Within DFT (LDA), cubic Sc$_{3}$HfC$_{3}$ (space group I4$_{1}$32) is found to have a formation energy of -0.65 eV atom⁻¹.
hexagonal La$_{2}$O$_{3}$ was studied in PBE0, where its formation energy equals -3.55 eV atom⁻¹. Experiment gives it a formation enthalpy of -1793 kJ/mol, or -3.717 eV/atom (298 K, combustion calorimetry).
hexagonal Ta$_{2}$NbSnC$_{2}$ (space group P6$_{3}$/mmc) was studied in DFT (r2SCAN), where its formation energy equals -0.46 eV atom⁻¹.
Within DFT (r2SCAN), hexagonal Hf$_{3}$W$_{4}$C$_{7}$ (space group P6$_{3}$/mmc) is found to have a formation energy of -0.53 eV atom⁻¹.